C7H2BrF4NO (P-1): calculated and measured properties

Volume: calculated: r²SCAN+rVV10 11.55 Å³/atom | experiment: 12.15 Å³/atom (143 K, diffraction)